ordered Si2.5Ge0.5P4 in Cc by r2SCAN meta-GGA => calculated E_g (direct) 0.792 eV
Sc2InN3 in Immm by HSEsol => calculated E_g (direct) 2.805 eV
rocksalt CdS by DFT (PBE) => calculated E_g 0.24 eV; vs experimental value: CdS (β): band gap = 2.5 eV (single crystal)
BaSnZr2O6 in Pmm2 by DFT-LDA => effective mass of electrons 0.76 m_0
Ga2Ta3 in P4/mbm, at the lattice parameters of Be2Ta3 by r2SCAN meta-GGA => calculated E_g 0.00 eV
PdNiSi2 in Pmm2 by DFT (PBEsol) (remark: doubtful: the cell may not be fully relaxed) => a 3.211 angstrom, b lattice parameter 3.248 angstrom
CoNi3Si8 in P4/mmm, (001) biaxial strain, ε = +2% by DFT (PBE) => a 3.911 angstrom, cell length c 10.53 angstrom, mass per unit volume 4.739 g cm⁻³, avg. NN distance r_NN 2.344 angstrom, minimum first-shell coordination distance d_min of Co 2.343 angstrom, maximum first-shell bond length around cobalt 2.343 angstrom
CoPd in Pm-3m, on the lattice of CoFe by DFT (PBE) => average DOS within approximately ±0.2 eV of the Fermi level 1.464 states/eV per atom, spin polarisation of the electronic states near the Fermi level -77.68 %, largest on-site spin moment 1.839 μ_B; vs experimental value: unstrained CoPd (phase not stated): ordered moment = 1.97 μB (for Co, neutron diffraction)
Ga2ScBN4 in P-6m2 by RPBE (remark: doubtful: it includes the strain energy of another functional's geometry) => heat of formation 0.06 eV per atom
Ba2BiTaO6 in P4/mmm by r2SCAN meta-GGA => mean atomic volume 15.9 Å3/atom
KLaZrO4 in P4/nmm by DFT (PBEsol) => heat of formation -3.10 eV per atom
Sn4ZnS5 in I4/mmm, under an applied pressure of 1.5 GPa by HSE06 hybrid DFT => calculated E_g (direct) 1.102 eV
L12 Pt3Fe in Pm-3m by PET-OMat-S (machine-learned potential) (remark: not the ground state) => lowest q = 0 optical phonon frequency ν_opt (minus sign if imaginary) 104.3 1/cm
CsCl-type RbBr in Pm-3m by r2SCAN meta-GGA (remark: doubtful: it includes the strain energy of another functional's geometry) => relative energy (rocksalt phase = 0) 23.07 meV atom⁻¹
Pd2NiCd in Pmm2, spins alternating (010) planes by DFT-LDA => mass per unit volume 11.34 g cm⁻³, avg. NN distance r_NN 2.652 angstrom
Ga2AlN2Sb in P3m1 by r²SCAN+rVV10 => mean atomic volume 16.2 Å3/atom
HfNbCl6 in Fm-3m by SevenNet-0 (machine-learned potential) => Voigt–Reuss–Hill shear modulus 15.81 GPa, polycrystalline Young's modulus (Hill) 41.39 GPa, elastic modulus C11 93.05 GPa, elastic modulus C12 7.62 GPa, elastic modulus C44 6.91 GPa, Voigt-Reuss-Hill Poisson ratio ν_VRH 0.309
MgGeO3 in Cm by r2SCAN meta-GGA => minimum first-shell coordination distance d_min of O 1.718 angstrom
TiVGe4 in F222 by DFT (PBE) => average DOS within approximately ±0.2 eV of the Fermi level 0.462 states/eV per atom, Voigt–Reuss–Hill shear modulus 78.30 GPa, polycrystalline Young's modulus (Hill) 190.7 GPa
LiMgPdAu in F-43m by PET-OMat-S (machine-learned potential) (remark: without LO-TO splitting) => maximum zone-center phonon frequency (no LO-TO splitting) 343 1/cm
alpha-CsSO2F in Pnma, -1% biaxial strain in the (001) plane by WC => calculated E_g 4.61 eV
BiSbSeTe2, nanosheet by DFT (PBEsol) => effective mass of electrons 0.09 m_0
Ba3ZrTi2O9 in Amm2, +1% biaxial strain in the (100) plane by WC => effective mass of electrons 0.81 m_0
GeC in P63/mmc by vdW-DF-cx => average DOS within approximately ±0.2 eV of the Fermi level 0.252 states/eV per atom, average electron speed at the Fermi level 6.558 10⁵ m/s
Pd4Cu5Sn3 in P3m1 by DFT (PBEsol) => mean atomic volume 14.8 Å3/atom
B1 NaBr by DFT (PBEsol) => mass per unit volume 3.302 g cm⁻³, avg. NN distance r_NN 2.958 angstrom, a 5.915 angstrom, average of the 6 shortest interatomic distances from the Br site 2.958 angstrom; vs experimental value: density = 3.2 g/cm³ (NaCl structure), a = 5.977 Å (NaCl structure, 299 K)
Be5Zr in P6/mmm by DFT (PBE) => average DOS within approximately ±0.2 eV of the Fermi level 0.252 states/eV per atom
BN in P63/mmc, starting from the NiAs-type structure by GW (G0W0@PBE) => calculated E_g (direct) 5.949 eV; vs experimental value: BN (hexagonal (layered), P63/mmc): smallest direct gap = 6.42 eV (film, 300 K, photocurrent excitation spectroscopy)
Au3Cu in Pm-3m by EAM (force field) (remark: without LO-TO splitting) => maximum zone-center phonon frequency (no LO-TO splitting) 155 1/cm
wurtzite GaP by r2SCAN meta-GGA => mean atomic volume 20.6 Å3/atom; vs experimental value: GaP (F-43m): volume = 20.24 Å³/atom (diffraction)
CoFe2O4 in Fd-3m, at 5 GPa by DFT (PBEsol) => average DOS within approximately ±0.4 eV of the Fermi level 0.793 states/eV per atom, spin polarisation of the electronic states near the Fermi level -91.33 %, largest on-site spin moment 2.123 μ_B
NbWO5 in Pmc21 by DFT (PBEsol) (remark: doubtful: it includes the strain energy of another functional's geometry) => heat of formation -2.37 eV per atom